Calculated properties

| Crystal | Space group | Case | Method | Result | experiment |
|---|---|---|---|---|---|
| Be2C | Fm-3m | - | r2SCAN meta-GGA | average volume per atom 6.8 A^3/atom | volume 6.77 Å³/atom (diffraction) |
| trigonal ordered AlSe$_{0.5}$S$_{0.5}$ | P-3m1, no. 164 | keeping the Ga$_2$SeS lattice | HSE06+D3(BJ)-ATM | calculated E$_g$^dir 3.050 eV | - |
| trigonal Cu$_3$Se$_2$Te | P3m1, no. 156 | (0001) biaxial strain, ε = +3% | DFT (PBEsol) | unit cell dimension a 4.079 Å; c lattice constant 17.61 Å; ρ 6.232 g/cc; avg. NN distance r$_{NN}$ 2.453 Å; distance from tellurium to the closest atom in its first coordination shell 2.525 Å; longest Te–neighbour distance in the first coordination sphere 2.627 Å | - |
| cubic CoFeSr$_2$O$_6$ | Fm-3m, no. 225 | - | DFT-LDA | DOS near E$_F$ (about ±0.2 eV) 0.417 states/eV per atom; spin polarization P close to the Fermi level -61.45 %; highest spin moment of any atom 2.523 Bohr magnetons | - |